Ga4SbAs3 in P-43m; PET-MAD-S 1.6+D3(BJ) (machine-learned potential); Vickers hardness predicted by an empirical model: 5.793 GPa; aggregate compressional wave velocity VP: 4.552 km s⁻¹; transverse elastic wave velocity in the polycrystal: 2.657 km s⁻¹; θD from the mean sound velocity: 304.6 K
RbLuAsI in R3m, at 2 GPa; MACE-MPA-0 (machine-learned potential); volume: 32.3 Å³/atom
Bi2RuFeO6 in R3; GGA-PBE; lattice parameter a: 5.661 Å; unit-cell edge length c: 13.89 Å; theoretical density: 8.671 g cm⁻³; mean nearest-neighbour distance: 2.089 Å; shortest Ru–X distance (X in the first shell): 2.047 Å; first-shell Ru bond distance (max.): 2.051 Å
Ta2W3 in Fmmm, +2.4% biaxial strain in the (010) plane; SevenNet-0 (machine-learned potential); volume: 17.2 Å³/atom
Sc2Mn9Co3P7 in Pm; GGA-PBE; volume: 12.1 Å³/atom
Co3Ni5B4 in Amm2, -3% biaxial strain in the (001) plane; GGA-PBE (remark: doubtful); magnetic moment: 0.20 μ_B/atom
LuTaO4 in P2/c, +3% biaxial strain in the (001) plane; GGA-PBE; volume: 13.0 Å³/atom; vs measured: unstrained LuTaO4 (P2/c): volume 11.92 Å³/atom (diffraction)
Pt; SCAN; density of states within about 0.2 eV of the Fermi energy: 1.627 states/eV per atom; mean magnitude of the group velocity on the Fermi surface: 4.746 10⁵ m/s
GaAl2BN4 in P-6m2, at 3 GPa; PBE+D3(BJ); lattice parameter a: 3.041 Å; unit-cell edge length c: 11.12 Å; theoretical density: 3.553 g cm⁻³; mean nearest-neighbour distance: 1.756 Å; shortest Al–X distance (X in the first shell): 1.756 Å; first-shell Al bond distance (max.): 1.756 Å
NaCl-type ZnTe; GGA-PBE; density of states within about 0.2 eV of the Fermi energy: 0.506 states/eV per atom; mean magnitude of the group velocity on the Fermi surface: 6.240 10⁵ m/s; isotropic shear modulus μ (Hill approximation): 20.68 GPa; Hill Young's modulus EH: 55.13 GPa; second-order elastic constant C11: 90.91 GPa; second-order elastic constant C12: 36.98 GPa; vs measured: ZnTe (F-43m): shear modulus 23.5 GPa, Young's modulus 61.3 GPa (bulk sample, nanoindentation)
AlB3N4 in R3m, at 4.5 GPa; GGA-PBE; computed direct band gap: 3.957 eV
W2Re2S3Te5 in Pm; rev-vdW-DF2; density of states within about 0.4 eV of the Fermi energy: 0.390 states/eV per atom